Calculated properties

- ordered PbSe<sub>0.25</sub>S<sub>0.75</sub>, 2D sheet: LDA theoretical energy gap 2.42 eV
- hexagonal gallium(II) sulfide: HSE06@PBE theoretical energy gap 2.27 eV [experiment: band gap = 2.5 eV]
- tetragonal lead monoxide (PbO) (space group #129): rVV10 theoretical energy gap 1.20 eV [experiment: band gap = 1.9 eV (tetragonal alpha-PbO, optical measurement)]
- zirconium dioxide (ZrO<sub>2</sub>), (100) surface slab, thickness ≈ 9 Å: WC theoretical energy gap 2.90 eV
- orthorhombic ordered In<sub>0.5</sub>Ga<sub>0.5</sub>As<sub>0.5</sub>Sb<sub>0.5</sub> (space group #25): revPBE+D3(BJ) theoretical energy gap 0.00 eV
- hexagonal WSiC<sub>2</sub> (space group #186), (11-20) surface plane, 7.7 Å thick layer: GGA-PBEsol theoretical energy gap 0.00 eV
- trigonal AlInGaB<sub>3</sub>N<sub>3</sub>P<sub>3</sub> (space group #143): GW (G0W0@PBE) theoretical energy gap 1.39 eV
- tetragonal HfBiZn (space group #123), (110) surface plane, 6.8 Å thick layer: GGA-PBE theoretical energy gap 0.00 eV
- hexagonal zinc sulphide: GLLB-SC theoretical energy gap 3.53 eV [experiment: band gap = 3.91 eV (2H, 2 K, gap at Gamma)]
- InSc2N3 (space group Immm), (010) surface, 4.5 Å film: LDA theoretical energy gap 1.38 eV
- trigonal Be<sub>2</sub>BiI (space group #156), (11-20) surface plane, 6.2 Å thick layer: HSE06+D3(BJ) (remark: doubtful: the cells may differ in a second way, such as a distortion that only some of them made, so their differences needn't come from the stated change) theoretical energy gap 0.58 eV
- L12 NiAu3 (space group Pm-3m), (111) surface, 6.8 Å film: GGA-PBEsol theoretical energy gap 0.00 eV
- alpha-tungsten monoboride (space group #141), (110) surface plane, 5.5 Å thick layer: GGA-PBEsol theoretical energy gap 0.00 eV [experiment: bulk WB (I41/amd): band gap = 0 eV (a metal, no gap)]
- rhombohedral ordered Mg<sub>0.5</sub>Cd<sub>0.5</sub>Se (space group #160), (11-20) surface plane, 10.8 Å thick layer: HSE06@PBE theoretical energy gap 2.67 eV
- tetragonal YAl<sub>4</sub>N<sub>5</sub> (space group #87): GGA-PBEsol theoretical energy gap 2.34 eV
- trigonal ordered PbS<sub>0.5</sub>Se<sub>0.5</sub> (space group #156): GGA-PBE theoretical energy gap 1.27 eV [experiment: PbS0.5Se0.5 (alloy, Fm-3m): band gap = 0.33 eV (300 K)]
- monoclinic Ca<sub>12</sub>N<sub>4</sub>As<sub>3</sub>P (space group #6): HSE06+D3(BJ) theoretical energy gap 1.80 eV
- tetragonal bismuth oxyselenide (Bi<sub>2</sub>O<sub>2</sub>Se) (space group #139): rev-vdW-DF2 theoretical energy gap 0.49 eV
- skippenite (Bi2Se2Te) (space group R-3m), sheet, 2 layers: PBE0@PBE theoretical energy gap 1.70 eV [experiment: bulk Bi2Se2Te (alloy, R-3m): band gap = 0.25 eV (ARPES at 10-80 K)]
- trigonal ordered Sn<sub>1.5</sub>Ge<sub>0.5</sub>C (space group #156), (11-20) surface plane, 3.7 Å thick layer: LDA theoretical energy gap 0.56 eV
- monoclinic ordered Hf<sub>0.5</sub>Zr<sub>0.5</sub>S<sub>2</sub> (space group #10), 2D sheet, number of layers: 3: PBE+D3(BJ) theoretical energy gap 0.98 eV
- chalcopyrite magnesium germanium phosphide, (110) surface plane, 8.2 Å thick layer: HSE06@PBE theoretical energy gap 1.76 eV [experiment: bulk MgGeP2 (sphalerite, F-43m): band gap = 2.0 eV]
- trigonal stannic oxide (SnO<sub>2</sub>) (space group #154), (0001) surface plane, 10.6 Å thick layer: GGA-PBE theoretical energy gap 1.73 eV [experiment: bulk SnO2 (P42/mnm): band gap = 3.3 eV (powder, diffuse-reflectance absorption edge)]
- monoclinic ordered Hf<sub>0.5</sub>Ti<sub>0.5</sub>O<sub>2</sub> (space group #4): GGA-PBE theoretical energy gap 2.58 eV [experiment: Hf0.5Ti0.5O2 (orthorhombic, Pbcn): optical gap = 3.42 eV (film, as deposited, indirect allowed transition, XPS Hf:Ti 0.48:0.52, optical absorption)]